crystal & symmetry & system & method & remark & result & lab value \\
\hline
Ca2ScNbO6 & Pmm2 & - & PBEsol & doubtful & mean electron effective mass 0.96 m_e & - \\
monoclinic ZrO2 & P21/c & - & HSE06@PBE & - & computed smallest direct gap 5.591 eV & smallest direct gap = 5.3 eV (monoclinic, electron energy loss spectroscopy) \\
Rb$_{8}$SnGeS$_{8}$ & F-43m, cubic & - & HSE06@PBE & - & computed smallest direct gap 3.161 eV & - \\
M'-YTaO$_{4}$ & P2/c, monoclinic & (010)-plane biaxial strain: -1% & PBEsol & - & hole mass (harmonic mean over directions) 2.041 m_e & - \\
monoclinic WO3 & P21/c & +2% uniaxial strain along [010] & PBEsol & - & longest distance from W to its first shell of neighbours 2.043 Å; mean transverse strain -0.246 % & - \\
HfZrTi$_{2}$Si$_{4}$ (hafnium zirconium titanium silicide) & Pmmm, orthorhombic & - & WC & doubtful: it includes the strain energy of another functional's geometry & formation energy -0.56 eV/atom & - \\
TaNbMoP3 & R3 & - & SevenNet-0 (machine-learned potential) & - & formation energy -0.82 eV/atom & - \\
Zn3SSe2 & Imm2 & - & PBE0@PBE & - & computed band gap 3.33 eV & - \\
orthorhombic H2KLiO2 & #38 & - & PBE & - & volume 12.8 Å³/atom & - \\
NaBrF & I4/mmm, tetragonal & at p = 1.5 GPa & GW (G₀W₀@PBE) & - & computed band gap 3.27 eV & - \\
Pt3NiGeSi3 & Pm & - & MACE-MPA-0 (machine-learned potential) & - & shear modulus (Hill average) 66.11 GPa; Young's modulus (Hill average) 175.7 GPa; Poisson's ratio (Hill average) 0.329; longitudinal speed of sound in a polycrystal 4.809 km/s; transverse speed of sound in a polycrystal 2.429 km/s; elastic Debye temperature 330.0 K & - \\
NiO (nickel oxide) & R-3m, rhombohedral & - & PBE+U & - & volume 9.5 Å³/atom & NiO (Fm-3m): volume = 9.08 Å³/atom (diffraction) \\
InScZnO$_{4}$ (indium scandium zinc oxide) & R3m, rhombohedral & - & MACE-MPA-0 (machine-learned potential) & - & lowest optical phonon at the zone centre (negative if imaginary) 77.65 cm⁻¹ & - \\
Ti$_{2}$P$_{2}$As$_{3}$I$_{3}$ & Cm, monoclinic & - & rVV10 & doubtful: it includes the strain energy of another functional's geometry & formation energy -0.36 eV/atom & - \\
K2AgSbBr6 & Fm-3m & - & LDA & - & volume 32.3 Å³/atom & - \\
Co-Ni compound Co$_{3}$Ni & P2/m, monoclinic & - & MACE-MPA-0 (machine-learned potential) & - & bulk modulus 210 GPa & - \\